DFT results

Sr3Ag2Cu2P4 (P-3m1) / HSEsol / calculated band gap: 0.00 eV
LiCl3 (R-3m, #166) / r²SCAN / formation energy: -1.02 eV atom⁻¹
NiCu2Zn (P4/mmm, #123) / r²SCAN / volume: 11.5 Å³/atom; vs experiment: volume = 12.01 Å³/atom (diffraction)
BeHgMg2S4 (R3m, #160) / GGA-PBEsol / hole effective mass m_h* harmonically averaged over directions: 0.481 mₑ / Voigt–Reuss–Hill shear modulus: 18.02 GPa / isotropic Young's modulus in the Voigt–Reuss–Hill (VRH) scheme: 49.34 GPa / C11: 83.94 GPa / C12: 44.91 GPa
Rb2ScCl5 (P4/mmm, #123) / N12-SX / calculated band gap: 4.90 eV
Ni3Zn (Pm-3m, #221) / r²SCAN+rVV10 / electronic density of states near the Fermi level (within about 0.2 eV): 0.682 states/eV per atom / average band velocity magnitude at E_F: 3.388 10⁵ m/s / spin polarization around the Fermi energy: -58.91 % / maximum atom-resolved spin moment: 0.505 μ_B
MgOF (C2/m, #12) / r²SCAN+D3(BJ) / volume: 9.7 Å³/atom
RbH2I (Pmmn) / SevenNet-0+D3(BJ) (machine-learned potential) (remark: doubtful: it relaxed to a cell whose proportions differ from the given one's by over 8%) / volume: 26.0 Å³/atom
Mg2Zn2SeTe3 (Cm) / GGA-PBEsol (remark: without LO-TO splitting) / highest optical phonon frequency at Γ: 291 1/cm
Au2GeSb (R3m) / GGA-PBEsol / electronic density of states near the Fermi level (within about 0.2 eV): 0.447 states/eV per atom / average band velocity magnitude at E_F: 8.800 10⁵ m/s / Voigt–Reuss–Hill shear modulus: 11.42 GPa / isotropic Young's modulus in the Voigt–Reuss–Hill (VRH) scheme: 32.92 GPa / C11: 99.03 GPa / C12: 85.07 GPa
SeOF2 (P21/m), at 3 GPa / r²SCAN+D3(BJ) / min. optical phonon freq. at Γ (imag. as negative): 83.82 1/cm
V3CrB8 (P6/mmm, #191) / MACE-MPA-0 (machine-learned potential) / elastic Debye temperature θ_D: 1108 K
Zr2SnSe6 (P-3m1, #164) / r²SCAN+rVV10+SOC / volume: 25.9 Å³/atom
Cd6S2SeTe3 (P3m1, #156) / r²SCAN (remark: without LO-TO splitting) / highest optical phonon frequency at Γ: 282 1/cm
Ba2SrSc (F-43m, #216) / r²SCAN / volume: 47.3 Å³/atom
Pt3RhCu2Al6 (I4mm, #107) / HSE06 / electronic density of states near the Fermi level (within about 0.4 eV): 0.272 states/eV per atom
V4AgAlC2 (P-6m2, #187) / r²SCAN / electronic density of states near the Fermi level (within about 0.2 eV): 0.557 states/eV per atom
aluminum arsenate (I41md, #109) / r²SCAN+D3(BJ) / calculated E_g (direct): 1.610 eV
Rb4I3BrF4 (Amm2, #38), +1.5% strain along [001], no Poisson relaxation / CAM-B3LYP / calculated band gap: 5.53 eV
CaRhGe3 (I4mm) / LDA / formation energy: -0.61 eV atom⁻¹
GaAl5SbAs5 (P3m1, #156), -1.5% (0001) biaxial strain / GW (G₀W₀@HSE06) / calculated band gap: 1.30 eV
ordered Sn0.25Ge1.75C (P3m1, #156) / HSE06 / formation energy: 0.66 eV atom⁻¹
Fe4Al3 (I4/mmm, #139) / PET-OMat-S (machine-learned potential) / volume: 12.5 Å³/atom
BeHg2Zn2Se5 (I-4m2), +2.4% uniaxial strain along [100] / r²SCAN / volume: 24.2 Å³/atom